Simulation summary

[r2SCAN+rVV10] NiCl3 [R-3]: mass density = 3.62 g/cm3, atomization energy per atom = 2.95 eV atom⁻¹
[r2SCAN meta-GGA] Ni2CoLuB2 [Cmmm]: K_0 = 220 GPa
[r2SCAN meta-GGA] Ba2TiVS6 [P-3m1]: magnetic moment = 0.00 μ_B/atom
[r2SCAN meta-GGA] FeOCl (iron oxychloride) [Pmmn]: largest atomic magnetic moment = 3.74 μ_B, magnetic polarization J = 0.00 T, E(lowest non-FM order) − E(FM) = -176 meV per magnetic atom
[HSE06 hybrid DFT] AlB2O4F [Cm]: calculated E_g = 6.82 eV
[r2SCAN meta-GGA] ZnZr5Mg4 [P4/mmm]: volume per atom = 22.0 Å³ per atom
[r2SCAN+U] CoPO4 [Cc]: mass density = 2.75 g/cm3, decomposition energy ΔE_d (compound minus competing phases) = 68 meV atom⁻¹
[r2SCAN meta-GGA] TiVN [Pnma]: mass density = 5.58 g/cm3, atomization energy per atom = 6.00 eV atom⁻¹, DOS at the Fermi level = 0.23 per eV per atom
[r2SCAN+rVV10] ZrSrN2 [R-3m]: ΔE_f = -1.64 eV atom⁻¹
[r2SCAN+rVV10] Ga2Ni5Te4 [P-3m1]: volume per atom = 17.6 Å³ per atom
[r2SCAN+rVV10, under hydrostatic pressure] Li4MgS3 [P-43m]: bulk modulus K under hydrostatic loading = 36 GPa
[r2SCAN meta-GGA] GdMoC2 [P63/mmc]: ΔE_f = -0.23 eV atom⁻¹
[r2SCAN+rVV10] Ba4AsCl5 [Immm]: ΔE_f = -2.58 eV atom⁻¹
[r2SCAN meta-GGA] Pt2Ir2SrSi4 [P4_2mc]: mass density = 10.89 g/cm3, atomization energy per atom = 5.82 eV atom⁻¹, DOS at the Fermi level = 0.45 per eV per atom
[HSE06 with spin-orbit coupling] In2SbAs [I-42d]: calculated E_g = 0.36 eV [lab value: InAs0.50Sb0.50 (alloy, zinc blende, F-43m): band gap = 0.11 eV (film, 5 K, magneto-infrared transmission)]
[DFT (PBE)] AlMoB MAB phase [Cmcm]: mass density = 6.32 g/cm3, decomposition energy ΔE_d (compound minus competing phases) = -45 meV atom⁻¹, atomization energy per atom = 5.78 eV atom⁻¹, DOS at the Fermi level = 0.23 per eV per atom [lab value: density = 6.373 g/cm³]